AuS (space group P63mc) by MACE-MPA-0 (machine-learned potential) => modulus of rigidity (Hill average) 4.41 GPa, E<sub>Hill</sub> 12.91 GPa, stiffness matrix element C11 56.41 GPa, stiffness matrix element C12 53.53 GPa, stiffness matrix element C13 58.35 GPa, stiffness matrix element C33 103.8 GPa
Au (space group Im-3m) by DFT-LDA (remark: doubtful) => crystal density 19.70 g/cm3, average nearest-neighbor distance ⟨d<sub>NN</sub>⟩ 2.784 Å, average Au-site bond length (8 nearest neighbors) 2.784 Å [lab value: Au (native gold, Fm-3m): density = 19.3 g/cm³]
cubic SnZrSr<sub>2</sub>O<sub>6</sub> (space group #225) by GGA-PBEsol => volume 13.7 Å^3/atom
tetragonal TaSbO<sub>5</sub> (space group #107) by GGA-PBE (remark: doubtful) => hole effective mass (harmonic mean over directions) 1.549 m₀
cubic Al<sub>2</sub>NiTi (space group #225), 4.5 GPa by RPBE => computed electronic band gap 0.00 eV
orthorhombic VMoNb<sub>2</sub>O<sub>8</sub> (space group #35) by GGA-PBEsol (remark: not the ground state) => crystal density 5.799 g/cm3, average nearest-neighbor distance ⟨d<sub>NN</sub>⟩ 1.967 Å, a-axis length 6.714 Å, lattice parameter b 6.793 Å, length of lattice vector c 5.785 Å, average Mo-site bond length (6 nearest neighbors) 2.010 Å
open-framework Si (Si24) (space group Cmcm) by GGA-PBEsol => crystal density 2.160 g/cm3, average nearest-neighbor distance ⟨d<sub>NN</sub>⟩ 2.340 Å, a-axis length 3.827 Å, lattice parameter b 10.70 Å, length of lattice vector c 12.66 Å, d<sub>min</sub>(Si–any atom) 2.336 Å [lab value: density = 2.163 g/cm³ (Si24), a = 3.815, b = 10.684, c = 12.628 Å (single crystal, 100 K, single-crystal X-ray diffraction, on the paper's own axes)]
double perovskite ReSr<sub>2</sub>LiO<sub>6</sub> (space group #225) by r2SCAN+SOC => volume 12.1 Å^3/atom
tetragonal Co<sub>4</sub>PrB<sub>4</sub> (space group #86) by GGA-PBE => a-axis length 7.083 Å, length of lattice vector c 3.793 Å [lab value: a = 7.085, c = 3.815 Å (298 K)]
GeSe, atomically thin sheet, +3% uniaxial strain along the shortest lattice vector, other dimensions fixed by revTPSS => electron affinity (EA) 3.52 eV
monoclinic ordered Hf<sub>0.25</sub>Ti<sub>0.75</sub>C (space group #12) by revPBE => density of electronic states g(E) within roughly 0.2 eV on either side of the Fermi level 0.146 states/eV per atom
orthorhombic ordered Ta<sub>0.5</sub>Nb<sub>0.5</sub>O<sub>2</sub> (space group #65) by DFT-LDA => volume 11.4 Å^3/atom
trigonal MgCdSSe (space group #156), -0.75% (0001) biaxial strain by GGA-PBEsol => computed min. direct gap 1.629 eV
tetragonal NbLuO<sub>4</sub> (space group #115), 16 GPa by MACE-MPA-0 (machine-learned potential) => volume 10.5 Å^3/atom
zinc-blende SiGe (space group F-43m), +1% biaxial strain in the (001) plane by Tersoff (force field) => lowest Γ-point phonon frequency excluding acoustic modes (imaginary reported as negative) 436.8 1/cm
Ti2CoNi3Si6 (space group Amm2), +2% uniaxial strain along [001] by GGA-PBE => volume 14.1 Å^3/atom
cubic Ru<sub>3</sub>Ta (space group #221), with the lattice vectors of TaCo<sub>3</sub> by GGA-PBE => lowest Γ-point phonon frequency excluding acoustic modes (imaginary reported as negative) 197.6 1/cm
hexagonal KLaO<sub>2</sub> (space group #194), with the lattice vectors of SmKO<sub>2</sub> by GGA-PBEsol => computed min. direct gap 1.732 eV
tetragonal WZrK<sub>2</sub>O<sub>6</sub> (space group #123), 12 GPa by r²SCAN => volume 12.5 Å^3/atom
Hf3Nb4C3N4 (space group Cm), -0.5% uniaxial strain along [010] by SevenNet-l3i5 (machine-learned potential) => volume 11.6 Å^3/atom
monoclinic Al<sub>7</sub>Ni (space group #12), -2.25% (001) biaxial strain by BLYP (remark: doubtful: the k-mesh, or the interpolation on it, may be too coarse) => density of electronic states g(E) within roughly 0.2 eV on either side of the Fermi level 0.387 states/eV per atom
tetragonal ZnAuMn<sub>2</sub> (space group #123), +2.25% [110] uniaxial strain, lateral dimensions fixed by GGA-PBE (remark: not the ground state) => net spin moment 1.91 Bohr magnetons per atom
monoclinic AlMn<sub>3</sub>Li<sub>2</sub>O<sub>8</sub> (space group #13) by r²SCAN => net spin moment 0.71 Bohr magnetons per atom
Ta6GeSi (space group Pm-3), +1% biaxial strain in the (110) plane, other dimensions held by r²SCAN => density of electronic states g(E) within roughly 0.2 eV on either side of the Fermi level 0.982 states/eV per atom